DFT results

## Mo2SSe3 (P-6m2)
GFN1-xTB (tight binding) results
remark: doubtful: it relaxed to a cell whose proportions differ from the given one's by over 8%
V/N: 20 Å³ per atom

## SnHfSi2O8 (Imm2, No. 44), -0.8% biaxial strain in the (001) plane
PET-OMAD-S (machine-learned potential) results
V/N: 10 Å³ per atom

## γ-CuBr (F-43m, No. 216)
PBE results
V/N: 23 Å³ per atom
experiment: volume = 23.09 Å³/atom (diffraction)

## Ga3Al2N2As3 (R3m, No. 160), -0.75% uniaxial strain along [0001]
MACE-MPA-0 (machine-learned potential) results
V/N: 18 Å³ per atom

## RbCs3BrICl2 (P4/mmm, No. 123)
LDA results
V/N: 41 Å³ per atom

## CsKTeCl6 (F-43m), +2% uniaxial strain along [110]
PBE results
remark: doubtful
V/N: 33 Å³ per atom

## PdPt3Ni4Si8 (Pm, No. 6), at 5 GPa
PET-OMat-S (machine-learned potential) results
V/N: 13 Å³ per atom

## ordered InP0.2As0.8 (I-4, No. 82), -2% uniaxial strain along [100]
PBE results
V/N: 29 Å³ per atom

## ordered Cd0.4Zn0.6S (R3m, No. 160), +3.6% biaxial strain in the (0001) plane
PBEsol results
V/N: 22 Å³ per atom

## In2GaAlSb4 (Cm, No. 8)
r2SCAN results
V/N: 32 Å³ per atom

## NiCuAl (P3m1, No. 156)
PBEsol results
V/N: 12 Å³ per atom

## Al3PAs2 (I-4m2, No. 119), +1.2% uniaxial strain along [001]
GFN1-xTB (tight binding) results
V/N: 22 Å³ per atom

## Sr2Hg4TlIn (R-3m, No. 166)
PBEsol results
V/N: 26 Å³ per atom

## SrBi2TiO6 (P4/mmm, No. 123)
PBEsol results
V/N: 16 Å³ per atom

## LaV2F11 (I4/mcm, No. 140)
PBE+U results
V/N: 15 Å³ per atom

## HfTaNi6 (P-6m2, No. 187)
PBEsol results
V/N: 12 Å³ per atom

## Ta2NbN3 (P-6, No. 174), -1.2% biaxial strain in the (0001) plane
PET-OMat-S (machine-learned potential) results
V/N: 11 Å³ per atom

## RbNi2As2 (I4/mmm, No. 139)
SevenNet-0 (machine-learned potential) results
remark: doubtful: it relaxed to a cell whose proportions differ from the given one's by over 8%
V/N: 21 Å³ per atom

## HfTa2MoC4 (Pmm2, No. 25)
r2SCAN results
V/N: 11 Å³ per atom

## MgZn2O3 (Cm, No. 8), +0.8% uniaxial strain along [100]
PET-OMat-S (machine-learned potential) results
V/N: 12 Å³ per atom

## ordered Hf0.25Zr0.75C (C2/m, No. 12), -3% biaxial strain in the (010) plane
SevenNet-l3i5 (machine-learned potential) results
V/N: 12 Å³ per atom

## FePtNi2 (Pmma, No. 51), -1.5% biaxial strain in the (100) plane
PET-OMat-S (machine-learned potential) results
V/N: 12 Å³ per atom

## Ca2PbH6 (P-3m1)
PBE results
V/N: 14 Å³ per atom

## PtTe2 (P-3m1, No. 164)
revPBE results
V/N: 27 Å³ per atom
experiment: volume = 24.43 Å³/atom (diffraction)

## KLaRu2O6 (Amm2, No. 38), +4.5% biaxial strain in the (001) plane
rev-vdW-DF2 results
V/N: 13 Å³ per atom

## KF (Fm-3m, No. 225), +1.6% biaxial strain in the (001) plane
PBEsol+D3(BJ) results
V/N: 18 Å³ per atom
experiment: unstrained KF (Fm-3m): volume = 19.11 Å³/atom (diffraction)

## TaZr3C2Ge2 (Cmm2, No. 35)
PBE results
V/N: 20 Å³ per atom

## AgNiAsCl (R3m, No. 160), +1.5% biaxial strain in the (0001) plane
PBEsol results
V/N: 18 Å³ per atom

## ordered PbS0.5Se0.5 (R-3m, No. 166)
PBE results
V/N: 29 Å³ per atom

## ordered Hf0.8Zr0.2N (I4/mmm, No. 139)
LDA results
V/N: 11 Å³ per atom

## rock-salt GeSe (Fm-3m)
rSCAN results
V/N: 22 Å³ per atom
experiment: GeSe (Pnma): volume = 22.57 Å³/atom (diffraction)

## HfNbGe4 (F222, No. 22), -1.5% biaxial strain in the (001) plane
PBE results
V/N: 17 Å³ per atom